Measurements on unstrained RbCdCl3 (Pnma) find a volume of 26.90 Å³/atom (diffraction). At the r2SCAN+D3(BJ)-ATM+SOC level, hexagonal rubidium cadmium trichloride in P63/mmc, no. 194 (+1.5% (10-10) biaxial strain) shows a volume of 29.0 Å³/atom.
According to SevenNet-l3i5 (machine-learned potential), orthorhombic TaNbRu in Fmmm, no. 69 has a volume of 17.7 Å³/atom.
At the HSE06 hybrid DFT level, monoclinic In4As2NP in Cm, no. 8 (uniaxial strain ∥ [001]: +1%) shows a volume of 24.1 Å³/atom.
According to PET-OMat-S (machine-learned potential), Sr3GeO5 in P-43m (at 20 GPa) has a volume of 14.4 Å³/atom.
At the DFT-LDA level, TaNbPt4Al6 in I4/mmm shows a volume of 14.9 Å³/atom.
According to optB88-vdW, AgScSe2 in R-3m has a volume of 26.4 Å³/atom.
Experiment gives unstrained CuGaSe2 (I-42d) a volume of 21.76 Å³/atom (293 K, diffraction). According to CHGNet 0.3.0+D3(BJ) (machine-learned potential), chalcopyrite CuGaSe2 in I-42d (-0.8% uniaxial strain along [100]) has a volume of 21.6 Å³/atom.
According to r2SCAN meta-GGA, monoclinic Cs2KAg3C6 in C2/m, no. 12 has a volume of 28.4 Å³/atom.